Simulation summary

Ca$_2$Mg$_2$HfScGe$_4$ in Amm2, No. 38, (001)-plane biaxial strain: +1.6%
functional: r²SCAN
N(E) within ~0.2 eV of E$_F$: 0.322 states/eV per atom

AlB$_3$N$_3$P in P3m1, No. 156
functional: GFN1-xTB (tight binding)
remark: doubtful: it relaxed to a cell whose proportions differ from the given one's by over 8%
mean atomic volume: 11.1 Å3/atom

aluminium tantalate in Cmc2$_1$, No. 36, +1.5% axial strain in the [001] direction
functional: PET-OMat-S (machine-learned potential)
mean atomic volume: 12.3 Å3/atom
lab value: unstrained AlTaO4 (C2/m): volume 11.73 Å³/atom (diffraction)

spinel cobalt rhodite, -2.25% equibiaxial strain in (001), other strain components zero
functional: GGA-PBE
magnetic moment per atom: 0.43 μB/atom